DFT results

* NaNdO$_2$ [R$\bar{3}$m, #166]: r2SCAN volume per atom 15 Å3/atom
* Hf$_3$MnN [Cmcm, #63]: r2SCAN volume per atom 16 Å3/atom
* Ca$_{26}$Pb(O$_2$)$_{27}$ [I4/mmm, #139]: r2SCAN volume per atom 12 Å3/atom
* Li5NbO5 [C2/c]: r2SCAN volume per atom 10 Å3/atom
* LaNiCuSi$_2$ [I$\bar{4}$m2, #119]: r2SCAN volume per atom 17 Å3/atom
* ScMn$_2$Ga$_5$ [I4/mmm, #139]: r2SCAN+rVV10 volume per atom 15 Å3/atom
* RbGaTe$_2$ [I4/mcm, #140]: r2SCAN+rVV10 volume per atom 34 Å3/atom
* Y2Hf2N3 [R-3m]: r2SCAN volume per atom 15 Å3/atom
* NdVGe$_3$ [P6$_3$/mmc, #194]: r2SCAN volume per atom 19 Å3/atom
* Bi$_3$Se$_4$ [R$\bar{3}$m, #166]: r2SCAN+D4 volume per atom 29 Å3/atom [lab value: volume = 29.67 Å³/atom (diffraction)]
* TiPd$_2$Al$_3$ [P4/mmm, #123]: r2SCAN volume per atom 15 Å3/atom
* Sr6MgHf(BO3)6 [R-3]: r2SCAN volume per atom 12 Å3/atom
* CdGe2I6 [P-31m]: r2SCAN+rVV10 volume per atom 36 Å3/atom
* BiGeTe$_3$ [P$\bar{3}$1m, #162]: r2SCAN+D4 volume per atom 34 Å3/atom
* Cd$_3$BeS$_4$ [I$\bar{4}$2m, #121]: r2SCAN volume per atom 22 Å3/atom
* ZnInAsTe [Pmn2$_1$, #31]: r2SCAN+rVV10 volume per atom 28 Å3/atom
* CaGa$_2$P$_2$ [P6$_3$/mmc, #194]: r2SCAN volume per atom 21 Å3/atom
* Y$_3$ONS$_2$ [C2/m, #12]: HSE06 volume per atom 19 Å3/atom
* U$_2$PdC$_2$ [I4/mmm, #139]: r2SCAN+rVV10 volume per atom 16 Å3/atom
* SrSi$_7$P$_{10}$ [P1, #1]: r2SCAN volume per atom 20 Å3/atom
* AuZnAl [Fddd, #70]: r2SCAN volume per atom 18 Å3/atom
* FeCo [Fd$\bar{3}$m, #227]: r2SCAN volume per atom 11 Å3/atom [lab value: FeCo (Pm-3m): volume = 11.66 Å³/atom (diffraction)]
* Ag$_2$CdGeS$_4$ [I$\bar{4}$, #82]: r2SCAN volume per atom 23 Å3/atom
* ordered Hf$_{0.75}$Zr$_{0.25}$O$_2$ [I$\bar{4}$2m, #121]: r2SCAN volume per atom 11 Å3/atom
* ScInSe$_2$ [R$\bar{3}$m, #166]: r2SCAN+rVV10 volume per atom 25 Å3/atom
* LaPrAl [P6$_3$/mmc, #194]: r2SCAN volume per atom 30 Å3/atom
* Sm$_2$MnTiO$_6$ [P2$_1$/c, #14]: r2SCAN+U+rVV10 volume per atom 12 Å3/atom [lab value: volume = 12.14 Å³/atom (diffraction)]
* MnBe$_8$Sn$_3$Si$_4$P$_{16}$ [I$\bar{4}$, #82]: r2SCAN volume per atom 18 Å3/atom
* CaNb2O6 [Pbcn]: r2SCAN+rVV10 volume per atom 12 Å3/atom [lab value: volume = 12.41 Å³/atom (diffraction)]
* Gd$_3$Ga$_5$O$_{12}$ [Ia$\bar{3}$d, #230]: r2SCAN volume per atom 12 Å3/atom [lab value: volume = 11.87 Å³/atom (diffraction)]
* Rb$_3$KCdCl$_6$ [R$\bar{3}$c, #167]: r2SCAN+rVV10 volume per atom 30 Å3/atom
* V2RhC [P63/mmc]: r2SCAN volume per atom 11 Å3/atom